* intermetallic TiRh3 (space group Pm-3m, cubic): r2SCAN meta-GGA atomic volume 13.9 Å3/atom [measured: volume 13.96 Å³/atom (diffraction)]
* potassium mercury tin sulfide (K2Hg3Sn2S8) (space group Aea2, orthorhombic): HSE06 hybrid DFT atomic volume 29.2 Å3/atom [measured: volume 27.20 Å³/atom (293 K, diffraction)]